First-principles data

| formula | space group | case | functional | result | expt. |
|---|---|---|---|---|---|
| W3S8O | Cmmm | at 2 GPa | DFT (r2SCAN) | lattice parameter a 9.025 angstrom; unit-cell edge length b 15.56 angstrom; lattice constant c 4.394 angstrom; volumetric mass density 4.435 g/cm3; mean nearest-neighbor separation 2.256 angstrom; smallest first-neighbour distance of oxygen 2.197 angstrom | - |
| rhombohedral Li1 Te2 Y1 | #166 | - | PET-MAD-S 1.6 (machine-learned potential) | formation energy per atom -1.6 eV/atom | - |
| monoclinic Ag2 S4 Sn1 Zn1 | #7 | - | hybrid DFT (HSE06) | computed minimum direct band gap 1.765 eV; harmonic average of the effective mass of holes over crystal directions 0.476 mₑ | - |
| orthorhombic HgO | - | +2% biaxial strain in the (001) plane | rVV10 | strain-induced change in total energy 3.484 meV/atom; mean in-plane stress σ_∥ (positive = tensile) 1.640 GPa | - |
| tetragonal Ca1 Co2 P2 | #139 | - | DFT (r2SCAN) | density of states N(E) averaged over approximately E_F ± 0.2 eV 0.427 states/eV per atom; spin polarization near E_F 20.84 %; highest spin magnetic moment among all atomic sites 0.735 Bohr magnetons | ordered moment 0.35 μB (single crystal, for Co, 4.2 K, zero-field 59Co NMR) |
| ZrTa2Ti3 | P4/mmm | - | optB86b-vdW | volume per atom 18 Å³/atom | - |
| monoclinic Ag1 In2 Zn1 | #6 | - | PET-OMAD-S (machine-learned potential) | volume per atom 20 Å³/atom | - |
| monoclinic Au1 Cu2 Pd1 Pt1 | #8 | - | PBEsol+DMFT | largest persistent d-electron local moment in the paramagnet 0.017 Bohr magnetons; largest instantaneous d-shell magnetic moment 0.652 Bohr magnetons; mass enhancement m*/m 1.012 | - |